Calculated properties

Formula  Symmetry  Case  Functional  Result  measured
tetragonal Li₂BaSe₂  I4/mmm  on the lattice of Li2BaTe2  HSE  calculated smallest direct gap 2.865 eV  -
trigonal ZrSn₂S₃Se₃  P3m1  on the lattice of ZrPt2S3Se3  M06-SX  calculated smallest direct gap 1.865 eV  -
Fr2LiScBr2Cl4  I4/mmm  -  PBE0  calculated smallest direct gap 5.656 eV  -
tetragonal Pb₂GaNbO₆  P4/mmm  -  HSE  calculated smallest direct gap 2.186 eV; hole mass (harmonic mean over directions) 0.484 m_e  -
orthorhombic Na₃HF₂  Immm  +1.6% uniaxial strain along [001], other dimensions held  HSE  calculated smallest direct gap 6.794 eV  -
NaBaHgBi  F-43m  -  MN15-L  calculated smallest direct gap 0.865 eV  -
CdZn3Te4  R3m  -  LDA  calculated smallest direct gap 0.964 eV  -
monoclinic GeTiO₄  Cc  -1% biaxial strain in the (100) plane  HSE12  calculated smallest direct gap 6.925 eV  -
monoclinic PbCdSn₂Se₄  C2/m  -  HSE  calculated smallest direct gap 0.847 eV  -
NaAu  Fm-3m  -  LDA  calculated smallest direct gap 1.208 eV  -
hexagonal RbAcTe₂  P6₃/mmc  on the lattice of CsAcTe2  MVS  calculated smallest direct gap 3.056 eV  -
rhombohedral HgMg₄SSe₄  R3m  -  HSE12s  calculated smallest direct gap 1.785 eV; hole mass (harmonic mean over directions) 0.389 m_e  -
cubic AlN  Fm3̄m  -1.6% uniaxial strain along [111]  LDA  calculated smallest direct gap 6.029 eV  AlN (F-43m): smallest direct gap 5.93 eV (film, spectroscopic ellipsometry)
pseudobrookite-type Al₂TiO₅  -  -  vdW-DF3-opt2  calculated smallest direct gap 3.276 eV  -
trigonal SrCdSbH  P3m1  -  HSE  calculated smallest direct gap 1.918 eV; hole mass (harmonic mean over directions) 0.246 m_e  -
InAl3PSb3  R3m  -2% uniaxial strain along [11-20]  LDA  calculated smallest direct gap 0.253 eV  -
wurtzite AlSb  -  -0.75% biaxial strain in the (0001) plane  TASK  calculated smallest direct gap 2.273 eV  unstrained AlSb (F-43m): smallest direct gap 2.3 eV
triclinic VNICl₃  P1̄  -  r²SCANh  calculated smallest direct gap 2.019 eV  -
Pb6S3SeTe2  C2/m  -  GGA-PBEsol  calculated smallest direct gap 0.329 eV  -
CdSnP₂ chalcopyrite  -  +2.25% shear strain between [001] and [100]  rMGGAC  calculated smallest direct gap 1.527 eV  unstrained CdSnP2 (I-42d): band gap 1.17 eV
rhombohedral Ag₂TiCl₆  R3̄  on the lattice of Ag2ZrCl6  DSH  calculated smallest direct gap 4.141 eV  -
monoclinic YScO₄  Cm  at 3 GPa  M06-SX  calculated smallest direct gap 6.151 eV  -
BiAlF6  R-3  at 12 GPa  DD-r²SCANH+SOC  calculated smallest direct gap 8.208 eV  -
K2Mg2AsSb  P4mm  -  HSE  calculated smallest direct gap 1.745 eV  -